Simulation summary

Q: What does r2SCAN+U give for ZnMnF4 (P2/c)?
A: The calculated band-gap energy is 3.22 eV.

Task: estimate the r2SCAN meta-GGA result for Mo<sub>2</sub>BP (#38).
Answer: magnetic moment 0.00 μB/atom

Task: estimate the r2SCAN meta-GGA result for Tc<sub>3</sub>P (#62).
Answer: mass per unit volume 9.86 g cm⁻³, cohesive energy (E<sub>coh</sub>) 5.85 eV per atom and N(E<sub>F</sub>) 0.738 per eV per atom

Q: What does r2SCAN+U give for Mn<sub>4</sub>O<sub>5</sub>(OH)<sub>3</sub> (#6)?
A: The mass per unit volume is 4.16 g cm⁻³ and the formation energy with respect to competing phases is 29 meV/atom.

Q: What does HSE06 hybrid DFT give for Li<sub>4</sub>Zr<sub>2</sub>Br<sub>9</sub>Cl<sub>3</sub> (#1)?
A: The calculated band-gap energy is 3.95 eV.

Task: estimate the DFT (PBE) result for Cs<sub>5</sub>GdS<sub>4</sub> (#23).
Answer: cell volume per atom 46.2 A^3/atom

Q: What does optB86b-vdW give for Na<sub>2</sub>PdS<sub>2</sub> (#36)?
A: The mass per unit volume is 3.62 g cm⁻³ and the formation energy with respect to competing phases is -27 meV/atom.

Task: estimate the r2SCAN+rVV10 result for sodium bismuth fluoride (#143).
Answer: mass per unit volume 6.61 g cm⁻³, formation energy with respect to competing phases -24 meV/atom and cohesive energy (E<sub>coh</sub>) 4.01 eV per atom

Q: What does r2SCAN+D4 give for C<sub>5</sub>H<sub>7</sub>S<sub>2</sub>Cl (#15)?
A: The cell volume per atom is 12.4 A^3/atom.

Task: estimate the HSE06+D3 result for LaBiS<sub>3</sub> (#62).
Answer: calculated smallest valence-to-conduction band separation at the same k-point 2.12 eV, mass per unit volume 6.12 g cm⁻³ and formation energy with respect to competing phases 68 meV/atom

Q: What does r2SCAN meta-GGA give for Li4MoO5 (I4/m)?
A: The cell volume per atom is 8.6 A^3/atom.
Measurements on Li4MoO5 (P-1) find a volume of 8.91 Å³/atom (diffraction).

Q: What does DFT (PBE) give for Cs4Au4Hg (P-3m1)?
A: The formation energy per atom is -0.25 eV per atom.

Q: What does DFT (PBE) give for Ti<sub>5</sub>Os<sub>3</sub>Cu<sub>4</sub> (#123)?
A: The mass per unit volume is 10.43 g cm⁻³, the formation energy with respect to competing phases is 3 meV/atom, the cohesive energy (E<sub>coh</sub>) is 5.89 eV per atom and the N(E<sub>F</sub>) is 0.52 per eV per atom.

Q: What does r2SCAN meta-GGA give for GdBiCo<sub>2</sub>O<sub>6</sub> (#26)?
A: The mass per unit volume is 8.95 g cm⁻³, the formation energy with respect to competing phases is 47 meV/atom and the cohesive energy (E<sub>coh</sub>) is 5.16 eV per atom.

Q: What does HSE06 hybrid DFT give for BaSrSn (#62)?
A: The calculated band-gap energy is 0.46 eV.

Q: What does r2SCAN meta-GGA give for Hg<sub>2</sub>AuGaO<sub>4</sub> (#10)?
A: The lowest Drude plasma frequency in any crystal direction is 0.46 eV, the intraband plasma frequency maximised over crystal directions is 1.22 eV, the r.m.s. velocity on the Fermi surface is 2.76 10⁵ m/s, the ρλ product is 182.0 10⁻¹⁶ Ω m², the (ρλ)_min (best transport axis) is 101.4 10⁻¹⁶ Ω m² and the ρλ along the worst axis is 622.7 10⁻¹⁶ Ω m².